Simulation summary

| formula | symmetry | theory | remark | volume per atom [Å3/atom] | observed |
|---|---|---|---|---|---|
| ScPoBr | No. 59 | rVV10 | - | 32 | - |
| Ni4Fe4CoPd5 | No. 6 | EAM (force field) | - | 13 | - |
| SrIrZn2 | No. 194 | DFT (r2SCAN) | - | 22 | - |
| Mn2IrN | No. 187 | DFT (r2SCAN) | - | 10 | - |
| MoCr2 | No. 194 | DFT (r2SCAN) | - | 13 | - |
| Rh5Pt4 | I4/mmm | DFT (r2SCAN) | - | 14 | - |
| Y3Pd2Ga3Ge | No. 189 | DFT (r2SCAN) | - | 20 | - |
| Tl3AsSe3 | No. 160 | DFT-PBEsol | - | 28 | volume 28.50 Å³/atom (diffraction) |
| GaSI | No. 31 | PET-OMat-S+D3(BJ) (machine-learned potential) | - | 29 | - |
| VZn2CdGa3 | No. 12 | GAM | - | 18 | - |
| Fe4RuCo4Ni | Pm | MACE-MPA-0 (machine-learned potential) | - | 12 | - |
| SrYGa4 | I-4m2 | MACE-MPA-0 (machine-learned potential) | - | 23 | - |
| Rb2CaSn2Se4 | No. 12 | SevenNet-0 (machine-learned potential) | - | 33 | - |
| MgZnSi2N4 | I-4 | DFT (r2SCAN) | - | 10 | - |
| La5YAs6 | No. 12 | PET-OMAD-S (machine-learned potential) | - | 28 | - |
| TiNb2Mo3 | No. 35 | PET-MAD-S 1.6 (machine-learned potential) | - | 17 | - |
| Mg4In3Cd | No. 123 | MACE-MPA-0 (machine-learned potential) | - | 23 | - |
| Ba2SiS4 | No. 40 | DFT (r2SCAN) | - | 29 | - |
| AgTaO3 | No. 221 | SevenNet-l3i5 (machine-learned potential) | - | 13 | AgTaO3 (R3c): volume 12.10 Å³/atom (diffraction) |
| BaZn2Sb2 | P-3m1 | PET-OMat-S (machine-learned potential) | - | 30 | - |
| AuAg4In | No. 2 | PET-MAD-S 1.6 (machine-learned potential) | - | 18 | - |
| Sr2Ni2GeSi | No. 99 | DFT-PBEsol | - | 23 | - |
| CsRbSb2S4 | No. 5 | PET-OMat-S+D3(BJ) (machine-learned potential) | - | 34 | - |
| Zr2Ta2Rh | No. 139 | DFT (r2SCAN) | - | 19 | - |
| B3 MgS | - | MS1 | - | 23 | MgS (Fm-3m): volume 17.61 Å³/atom (diffraction) |
| SrLiSn | No. 187 | PET-OMAD-S (machine-learned potential) | - | 27 | - |
| Ti3Rh4Ni | No. 123 | PET-OMat-S (machine-learned potential) | doubtful: it relaxed to a cell whose proportions differ from the given one's by over 8% | 14 | - |
| CsAlSe2 | C2/c | DFT-PBEsol | - | 33 | - |
| Ru4Sb3AsS4 | P1 | hybrid DFT (HSE06) | - | 18 | - |
| Ba2UCoO6 | No. 225 | PBEsol+U | - | 14 | - |
| KLi2SbSe4 | No. 121 | DFT (r2SCAN) | - | 27 | - |
| MgTe2 | Pnnm | hybrid DFT (HSE06) | - | 30 | MgTe2 (Pa-3): volume 28.89 Å³/atom (diffraction) |